Computed values

[DFT (PBEsol)] magnesium mercury zinc sulfide MgHg3Zn2S6 in Cm, monoclinic, neutral missing S atom (next to 3 Hg and 1 Mg), 36-atom supercell: computed width of the largest electronic gap close to EF = 1.272 eV, computed occupied-unoccupied gap = 1.272 eV
[DFT (PBEsol)] SrHfO3 in Pnma, V substituting for Sr, 1 in 8 (remark: doubtful): computed width of the largest electronic gap close to EF = 2.712 eV; vs lab value: SrHfO3 (Pnma): band gap = 6.1 eV (film, spectroscopic ellipsometry)
[DFT (PBEsol)] In3Al4P2As5 in P1, triclinic: computed width of the largest electronic gap close to EF = 1.081 eV, computed occupied-unoccupied gap = 1.081 eV
[hybrid DFT (HSE06)] Al2SiTe in I-42d, tetragonal: computed width of the largest electronic gap close to EF = 1.607 eV, computed occupied-unoccupied gap = 1.607 eV
[HSE12s] ScInO3 in R3, P substituting for O (site 2 of 2), 1 in 24 (remark: doubtful): computed width of the largest electronic gap close to EF = 1.596 eV
[optB88-vdW] paratellurite (TeO2), Na-for-Te substitution, with 25% sodium: computed width of the largest electronic gap close to EF = 1.172 eV, computed occupied-unoccupied gap = 0.000 eV; vs lab value: TeO2 (P41212): optical gap = 3.69 eV (from a Tauc plot for an indirect gap, at room temperature, by diffuse reflectance, on a powder)
[hybrid DFT (HSE06)] BaBiO3 in R3, P substituting for Bi (site 2 of 2), 1 in 8: computed width of the largest electronic gap close to EF = 2.946 eV, computed occupied-unoccupied gap = 2.946 eV
[DFT (PBEsol)] Cu2ZnSiS2Se2 in C2, monoclinic, I-for-S substitution, site fraction 1/8: computed width of the largest electronic gap close to EF = 0.560 eV, computed occupied-unoccupied gap = 0.000 eV
[PBEsol+D3(BJ)] Na2CdSTe in P3m1, Zn substituting for Cd, 1 in 9: computed width of the largest electronic gap close to EF = 1.353 eV, computed occupied-unoccupied gap = 1.353 eV
[B3PW91] CdI2-type NiO2, Cu-for-Ni substitution, site fraction 1/9 (remark: doubtful): computed width of the largest electronic gap close to EF = 0.735 eV
[hybrid DFT (HSE06)] Zr2TiSiO8 in Cmm2, neutral Zr vacancy (site 2 of 2), 48-atom cell: computed width of the largest electronic gap close to EF = 1.491 eV, computed occupied-unoccupied gap = 0.482 eV, highest spin magnetic moment among all atomic sites = 0.747 Bohr magnetons
[HSEsol] strontium nickel lead oxide Sr3NiPbO6 in R-3c, rhombohedral, S-for-O substitution, site fraction 1/24: computed width of the largest electronic gap close to EF = 1.884 eV, computed occupied-unoccupied gap = 1.884 eV, net spin magnetisation per cell = 8 Bohr magnetons, highest spin magnetic moment among all atomic sites = 1.695 Bohr magnetons